Simulation summary

DFT-HSE06 gives wurtzite AsIn (-0.8% (10$\bar{1}$0) biaxial strain) a theoretical minimum direct band gap of 0.512 eV, a total energy per atom referenced to zero strain of 1.741 meV/atom and an average in-plane stress (tensile positive) of -0.925 GPa. Experimentally, AsIn (wurtzite, P63mc) has a band gap of 0.48 eV (nanostructure, 10 K, polarized photocurrent spectroscopy).
DFT-r2SCAN predicts that MgGa2O4 (R3m) has a mass density of 5.255 g/cm³, an average distance from each atom to its closest neighbor of 1.934 angstrom, a lattice parameter along the a axis of 5.890 angstrom, a cell length c of 14.37 angstrom and an average distance from the Ga site to the atoms in its nearest-neighbour shell of 1.983 angstrom. In experiments on MgGa2O4 (spinel, Fd-3m), the density is 5.298 g/cm³ (X-ray density).